Calculations on monoclinic tin germanide SnGe3 in No. 12 with GGA-PBEsol yield a lattice parameter along the a axis of 13.82 Å, a unit cell dimension b of 4.174 Å, a lattice constant c of 7.244 Å, a crystal density of 5.429 g cm⁻³, a ⟨dNN⟩ of 2.507 Å and a lattice parameter β (conventional cell) of 99.84 deg.
Calculations on AsTaF8 in Cmmm with PBE+D3(BJ) yield a lattice parameter along the a axis of 6.009 Å, a unit cell dimension b of 7.489 Å, a lattice constant c of 6.815 Å, a crystal density of 4.417 g cm⁻³, a ⟨dNN⟩ of 1.905 Å and a distance from tantalum to the closest atom in its first coordination shell of 1.891 Å.
With rev-vdW-DF2, we obtain for Si3C2Ge in P3m1 (at 1.5 GPa) a lattice parameter along the a axis of 3.019 Å, a lattice constant c of 20.83 Å, a crystal density of 3.654 g cm⁻³, a ⟨dNN⟩ of 1.974 Å, a distance from silicon to the closest atom in its first coordination shell of 1.857 Å and a longest Si–neighbour distance in the first coordination sphere of 1.900 Å.
Calculations on tetragonal Ba2Zn3As2O2 in No. 139 with GGA-PBEsol yield a lattice parameter along the a axis of 4.143 Å, a lattice constant c of 19.46 Å, a crystal density of 6.488 g cm⁻³ and a ⟨dNN⟩ of 2.426 Å. In the lab, Ba2Zn3As2O2 (I4/mmm) shows a = 4.22 Å.
With PBE+D3(BJ), we obtain for monoclinic Hg6Si2O7 in No. 12 (+1.6% strain applied along the [100] axis) a lattice parameter along the a axis of 12.12 Å, a unit cell dimension b of 7.535 Å, a lattice constant c of 6.152 Å, a crystal density of 8.794 g cm⁻³, a ⟨dNN⟩ of 1.866 Å and a distance from silicon to the closest atom in its first coordination shell of 1.635 Å. In the lab, Hg6Si2O7 (C2/m) shows a = 11.725, b = 7.698, c = 5.967 Å (Guinier X-ray powder diffraction, on the paper's own axes). In the lab, unstrained Hg6Si2O7 (edgarbaileyite, C2/m) shows a density of 9.13 g/cm³ (X-ray density).
Calculations on hexagonal La-Os-Co compound La2OsCo3 in No. 194 with GGA-PBE yield a lattice parameter along the a axis of 5.360 Å and a lattice constant c of 8.306 Å.
Calculations on Na2H2SbI in Pm with GGA-PBE yield a lattice parameter along the a axis of 5.077 Å, a unit cell dimension b of 4.161 Å, a lattice constant c of 6.859 Å, a crystal density of 3.433 g cm⁻³, a ⟨dNN⟩ of 2.297 Å and a lattice parameter β (conventional cell) of 97.90 deg.
With r²SCAN, we obtain for trigonal Hg4SSe3 in No. 156 (under biaxial strain of -1.2% in the (0001) plane) a lattice parameter along the a axis of 4.280 Å, a lattice constant c of 14.34 Å, a crystal density of 7.818 g cm⁻³, a ⟨dNN⟩ of 2.629 Å, a distance from mercury to the closest atom in its first coordination shell of 2.563 Å and a longest Hg–neighbour distance in the first coordination sphere of 2.682 Å.